Tersoff (force field) gives Ge5Si (P3m1) (+2% biaxial strain in the (0001) plane, other dimensions held) an energy relative to the unstrained structure of 10.71 meV/atom and a mean in-plane normal stress in the tension-positive convention of 3.706 GPa.
mBJ predicts that ZrO2 (P42/nmc) (remark: doubtful) has a hole conductivity effective mass (directional harmonic mean) of 1.587 mₑ.
PBE predicts that hexagonal Mn6AlBSb (#174) (ISPIN = 1) has a volume per atom of 11.9 A^3/atom.
r²SCAN+rVV10 predicts that monoclinic ordered SnSe0.75Te0.25 (#6) has a hole conductivity effective mass (directional harmonic mean) of 0.329 mₑ.
PBEsol predicts that cubic NdB6 (neodymium hexaboride) (#221) has a net magnetization of 0.50 Bohr magnetons per atom.
PBEsol predicts that Ag2CuSn (P3m1) (at 6 GPa) has a volume per atom of 16.6 A^3/atom.
MACE-MPA-0 (machine-learned potential) gives rhombohedral ScBiFe2O6 (#146) (-3% (0001) biaxial strain) a volume per atom of 11.9 A^3/atom.
LDA gives tetragonal germanium(IV) sulfide (#122) a C33 of 59.03 GPa and a C44 of 35.25 GPa.
PET-OMat-S+D3(BJ) (machine-learned potential) gives trigonal ZnGeN2 (zinc germanium nitride) (#156) (+0.75% (0001) biaxial strain) an energy relative to the unstrained structure of 1.408 meV/atom and a mean in-plane normal stress in the tension-positive convention of 2.521 GPa.
PBEsol predicts that tetragonal ordered Hf0.5Zr0.5O2 (#115) (in the HfTiO4 lattice) has a mean nearest-neighbour (NN) spacing of 2.046 angstrom and an avg. NN distance at the Zr site (4 neighbors) of 2.050 angstrom.
LDA predicts that rhombohedral Ni3Cu3In2 (#166) has a density of states N(E) averaged over approximately EF ± 0.2 eV of 0.537 states/eV per atom.
PBE predicts that CdMnTe2 (R3m) (-2.25% uniaxial strain along [11-20], other dimensions held) (remark: not the ground state) has a calculated band gap of 0.24 eV. In experiments on unstrained CdMnTe2 (alloy, F-43m), the band gap is 2.2 eV (293 K, optical absorption edge).
PET-MAD-S 1.6 (machine-learned potential) predicts that GaAlNP (Pmm2) (remark: without LO-TO splitting) has a maximum zone-center phonon frequency (no LO-TO splitting) of 576 cm-1.
PW91 predicts that orthorhombic HgZn2S2Se (#44) has a calculated smallest direct gap of 0.549 eV.
PBE gives TaTiC2 (R-3m) (-2.4% uniaxial strain along [1-100]) a lattice parameter c of 15.34 angstrom, a density ρ of 9.914 g/cm³, a mean nearest-neighbour (NN) spacing of 2.171 angstrom, a shortest Ti–neighbor distance in the first coordination shell of 2.164 angstrom, a longest Ti bond length in the first coordination shell of 2.193 angstrom and an average strain perpendicular to the loading direction of 0.537 %.
revPBE predicts that TaVO4 (Cmmm) has a formation energy per atom of -2.58 eV per atom.
PBEsol gives orthorhombic ordered AlAs0.75Sb0.25 (#38) a bulk modulus K of 66 GPa.
PET-MAD-S 1.6 (machine-learned potential) predicts that NaLiAs2F12 (R-3m) has a formation energy per atom of -2.58 eV per atom.
PBE predicts that orthorhombic Zr4CN3 (#65) (uniaxial strain ∥ [001]: +2%, transverse dimensions constant) has a density of states N(E) averaged over approximately EF ± 0.2 eV of 0.298 states/eV per atom and a σ (uniaxial, tension positive) of 8.404 GPa.
PBE+D3(BJ) predicts that monoclinic ordered In2S1.5Te1.5 (#8) (-1% (100) biaxial strain) has a longest S bond length in the first coordination shell of 2.702 angstrom and an εzz (z normal to the (100) plane) of 0.771 %.
PBEsol predicts that orthorhombic ScNbGe2 (#38) has a density of states N(E) averaged over approximately EF ± 0.2 eV of 0.578 states/eV per atom and a mean Fermi velocity ⟨vF⟩ of 3.553 10⁵ m/s.
MS2 gives orthorhombic FeSe2 (iron diselenide) (#58) (in the FeTe2 lattice) a density of states N(E) averaged over approximately EF ± 0.2 eV of 0.470 states/eV per atom, a spin polarization P close to the Fermi level of 34.55 % and a maximum site-projected spin moment of 2.084 Bohr magnetons.
PET-OMat-S (machine-learned potential) predicts that WC-type MoN (P-6m2) (+3% biaxial strain in the (0001) plane) (remark: without LO-TO splitting) has a maximum zone-center phonon frequency (no LO-TO splitting) of 390 cm-1.
HSE06 gives a 2D sheet of ordered W0.5Mo0.5S2 (ε_biax = -1.5% in plane) a CBM depth below vacuum of 3.78 eV.